DFT results

With MS2, we obtain for GeSiCSn (Cm) (remark: doubtful: it includes the strain energy of another functional's geometry) a formation energy from the elements of 0.44 eV per atom.

Calculations on a sheet of SnBiSbTe4 (R3m) (1-layer-thick film) with LDA yield a formation energy from the elements of -0.14 eV per atom.

Calculations on KMg4AsO3 (P-6m2) with MS2 (remark: doubtful: it includes the strain energy of another functional's geometry) yield a formation energy from the elements of -1.69 eV per atom.

With revPBE, we obtain for potassium lutetium tetrafluoride (R-3m) (remark: doubtful: it includes the strain energy of another functional's geometry) a formation energy from the elements of -3.64 eV per atom.

Calculations on HfPdSi (Pnma) with PBEsol yield a formation energy from the elements of -1.03 eV per atom.

Calculations on FeNi6 (C2/m) with PBE yield a formation energy from the elements of -0.03 eV per atom.

With PBE+D3(BJ), we obtain for a sheet of WSSe (P-3m1) (1 layer) a formation energy from the elements of -0.65 eV per atom.

With MACE-MPA-0 (machine-learned potential), we obtain for ordered Hf0.5Ti0.5O2 (I4_1/a) a formation energy from the elements of -3.44 eV per atom. When HfTiO4 (orthorhombic alpha-PbO2 type, disordered, Pbcn) is measured, the formation enthalpy is -2034 kJ/mol (powder, 298 K, oxide-melt solution calorimetry with tabulated oxide enthalpies).

Calculations on Sn3CdZnSe5 (Cm) with PBE yield a formation energy from the elements of -0.42 eV per atom.

With PBEsol, we obtain for a sheet of As3SbSe3Te3 a formation energy from the elements of -0.04 eV per atom.

With PBEsol, we obtain for K4IrO4 (I4/m) a formation energy from the elements of -1.25 eV per atom.

Calculations on demicheleite-(Br) (bismuth sulfobromide) with PBE+D3(BJ) yield a formation energy from the elements of -0.75 eV per atom. In the lab, BiSBr (Pnma) shows a formation enthalpy of -168.2 kJ/mol (powder, 298 K, decomposition pressure measurements).

Calculations on CeZrO2S2 (R3m) with LDA yield a formation energy from the elements of -2.70 eV per atom.

With r2SCAN, we obtain for GaAlPAs (P3m1) a formation energy from the elements of -0.58 eV per atom.

With PET-OMat-S (machine-learned potential), we obtain for Hg2ZnTe3 (Imm2) a formation energy from the elements of -0.26 eV per atom.

With PBE, we obtain for BaCu2O2 (I41/amd) a formation energy from the elements of -1.37 eV per atom.